PbHg2Br3Cl3 (R3)
functional: r2SCAN+rVV10
crystal density: 6.08 g/cm3
decomposition energy ΔEd (compound minus competing phases): 62 meV per atom
cohesive energy: 2.28 eV per atom

BaNa2Nb2O7 (I4/mmm)
functional: r²SCAN
remark: without LO-TO splitting
highest Γ-point phonon frequency: 868 cm^-1

Si3H2Se (C2/m)
functional: r2SCAN+rVV10
computed E_gap: 1.15 eV

GaGeNa (P4/nmm), treated as non-magnetic
functional: r²SCAN
V/N: 21.5 Å3/atom

BaTl2 (P63/mmc)
functional: r2SCAN+rVV10
magnetization M: 0.00 μ_B/atom

CLiN3Sn (R3m)
functional: r²SCAN
minimum directional electron effective mass: 0.26 m_e
maximum directional electron effective mass: 1.52 m_e
electron effective mass for density of states calculations: 0.46 m_e
energy separation to the next conduction band at the CBM: 1.87 eV
smallest vertical gap to the next band up among states near the conduction band edge: 1.83 eV
energy of the lowest opposite-spin conduction state above the conduction band minimum: 0.00 eV

BiBrI2 (Immm)
functional: HSE06
computed E_gap: 1.76 eV

RbTlIn3Br5 (P1)
functional: r2SCAN+rVV10
E_f: -1.00 eV per atom

AuO2Rb (Cmcm)
functional: r2SCANh
magnetization M: 0.00 μ_B/atom

RaGaReN4 (I-4)
functional: r²SCAN
crystal density: 6.50 g/cm3
cohesive energy: 4.96 eV per atom

Cd4N2Te (R3)
functional: r²SCAN
computed Kane energy parameter of the lowest vertical band-to-band transition: 3.32 eV
computed blueshift of the optical absorption onset from the electronic band gap: 0.21 eV

B2CaO6Sn (R-3)
functional: r²SCAN
V/N: 11.0 Å3/atom
experiment: volume = 10.96 Å³/atom (diffraction)

Be2ScSi4Ti3 (Cm)
functional: r²SCAN
E_f: -0.63 eV per atom

YBC (Cmcm)
functional: PBEsol
magnetization M: 0.00 μ_B/atom

Cl2Se3Tl2 (P2)
functional: r2SCAN+rVV10
decomposition energy ΔEd (compound minus competing phases): 40 meV per atom

CsF4I2K (C2/m)
functional: r2SCAN+rVV10
magnetization M: 0.00 μ_B/atom

rhombohedral NaAsF6 (R-3), gap: own, wavelength: 589, thickness: 500
functional: r2SCAN with independent particles and r2SCAN's gap, at 589 nm
refractive index at 589 nm (for photon energies below the direct gap): 1.41
double refraction at 589 nm (if that is longer than the direct-gap wavelength): 0.000

thorium titanate (C2/c)
functional: r²SCAN
static dielectric constant: 34.2

sodium aluminum tetrafluoride (Cmcm)
functional: r²SCAN
decomposition energy ΔEd (compound minus competing phases): 10 meV per atom

CeCl2F6 (P-1)
functional: r2SCAN+rVV10
E_f: -2.36 eV per atom

Cs2Ge2O3 (I213)
functional: r²SCAN
V/N: 22.8 Å3/atom

BiO6Sb3 (P1)
functional: a fit to the RPA's screening (on r2SCAN's bands)
range-separation parameter μ: 1.26 Å⁻¹

CuP3Zn4 (Cm)
functional: r²SCAN
crystal density: 5.13 g/cm3
decomposition energy ΔEd (compound minus competing phases): 61 meV per atom
cohesive energy: 2.68 eV per atom

proustite silver orthothioarsenite
functional: r2SCAN+rVV10
computed E_gap: 1.19 eV
experiment: band gap = 2.0 eV (approximate)

BaAgAsSe6 (R3)
functional: r2SCAN+rVV10
crystal density: 4.68 g/cm3
cohesive energy: 3.22 eV per atom

Rh4SrY (F-43m)
functional: r²SCAN
magnetization M: 0.00 μ_B/atom

AsF2O2Sb (P-1)
functional: the Bethe-Salpeter equation (on r2SCAN's bands)
BSE-calculated electron–hole binding energy of the lowest-lying spin-singlet exciton: 0.782 eV
energy of the first bright exciton relative to the lowest singlet exciton: 35 meV
total oscillator strength f_tot of the first bright exciton: 3.25 per nm³
oscillator strength of the first bright exciton along its strongest polarization direction: 9.8 per nm³
singlet–triplet energy gap ΔEST: 626.3 meV

Fr2Ba2AsP (P4mm), element: Ba
functional: r2SCAN+rVV10, harmonic
lowest Γ-point optical phonon wavenumber from vdW-corrected r2SCAN (negative values denote imaginary modes): 24 cm^-1
r2SCAN wavenumber of the highest optical mode at Γ excluding the non-analytical term: 186 cm^-1
minimum r2SCAN phonon frequency at cell-doubling zone-boundary points (negative if imaginary): 6 cm^-1
wavenumber of the largest imaginary mode at the r²SCAN level (written as negative, 0 if absent): 0 cm^-1
highest phonon frequency calculated with r2SCAN: 212 cm^-1
mean phonon wavenumber at the r²SCAN level: 83 cm^-1

A15 V3Ir (Pm-3n)
functional: r2SCAN, from the Fermi surface
⟨ħω_p⟩: 3.93 eV

cadmium gallium telluride (I-42m)
functional: r2SCAN+rVV10
static dielectric constant: 11.9

BaGe2Ru2 (Fddd)
functional: r2SCAN, from the optical spectrum
Drude plasma frequency: 1.73 eV

BaSe2 (C2/c)
functional: G0W0@r2SCAN (with r2SCAN's spin-orbit coupling added)
computed direct QP gap (G₀W₀+SOC): 2.13 eV
smallest vertical gap minus band gap by single-shot GW including spin-orbit effects: 0.09 eV